Computed values

At the DFT (LDA) level, CaMgS<sub>2</sub> (Imma, no. 74) (remark: doubtful: it includes the strain energy of another functional's geometry) shows a formation energy of -2.02 eV per atom.

According to PET-OMAD-S+D3(BJ) (machine-learned potential), germanium(IV) oxide (GeO<sub>2</sub>) (I4<sub>1</sub>/amd, no. 141) has a lowest optical phonon at the zone centre (negative if imaginary) of 196.0 cm⁻¹.

According to DFT-HSE06, ordered InAs<sub>0.25</sub>Sb<sub>0.75</sub> (P-43m, no. 215) has a calculated band gap of 0.22 eV.

At the r2SCAN+D3(BJ) level, In<sub>2</sub>Al<sub>2</sub>N<sub>3</sub>Sb (P3m1, no. 156) (under biaxial strain of -3% in the (0001) plane) shows a density of states within about 0.2 eV of the Fermi level of 0.110 states/eV per atom, an energy relative to the unstrained cell of 29.13 meV/atom and a mean in-plane stress, positive in tension of -9.923 GPa.

At the DFT-PBE level, HfCoB (P-62m, no. 189) shows a density of states within about 0.2 eV of the Fermi level of 0.339 states/eV per atom.

According to DFT-PBE, alpha-titanium (P6<sub>3</sub>/mmc, no. 194) has a volume of 17.4 Å³ per atom. Measurements on it find a volume of 17.66 Å³/atom (diffraction).

According to vdW-DF-cx, fcc Ca (Fm-3m) (at 2 GPa) has a density of states within about 0.2 eV of the Fermi level of 1.144 states/eV per atom.

At the DFT-PBE level, BaSrRu2O6 (P4/mmm) shows a volume of 12.9 Å³ per atom.

At the GW (G0W0@PBEsol) level, ordered In<sub>0.5</sub>Ga<sub>0.25</sub>Al<sub>0.25</sub>P (Cm, no. 8) shows a calculated band gap of 1.93 eV. When In0.5Ga0.25Al0.25P (alloy, F-43m) is measured, the band gap is 2.25 eV (disordered alloy, at direct-indirect crossover composition).

At the DFT-r2SCAN level, LiMgPtSn (F-43m, no. 216) shows a bulk modulus of 96 GPa.

According to PET-MAD-S 1.6 (machine-learned potential), zinc silicon nitride (ZnSiN<sub>2</sub>) (P2<sub>1</sub>/c, no. 14) has a volume of 10.8 Å³ per atom.

According to revPBE, MnRu6Al (P4/mmm) has a density of states within about 0.2 eV of the Fermi level of 1.167 states/eV per atom, a spin polarisation near the Fermi level of 6.91 % and a largest spin moment on one atom of 2.027 μB.

According to DFT-PBE, In<sub>3</sub>Al<sub>3</sub>As<sub>2</sub>Sb<sub>4</sub> (Cm, no. 8) (ε_[001] = +1.5%, uniaxial) has a volume of 31.1 Å³ per atom.

According to DFT-PBEsol, ordered In<sub>0.2</sub>Ga<sub>0.4</sub>Al<sub>0.4</sub>N (Cm, no. 8) (ε_[001] = +2.4%, uniaxial) has a volume of 11.8 Å³ per atom.

At the DFT-HSE06 level, ordered Sn<sub>0.25</sub>Ge<sub>0.25</sub>Si<sub>0.5</sub>O<sub>2</sub> (I-4m2, no. 119) shows a calculated smallest direct gap of 3.482 eV.

At the DFT (LDA) level, lithium metaniobate (LiNbO<sub>3</sub>) (C2/m, no. 12) (ε_[010] = +1%, uniaxial) shows an energy relative to the unstrained cell of 0.432 meV/atom and a uniaxial stress, positive in tension of 1.560 GPa.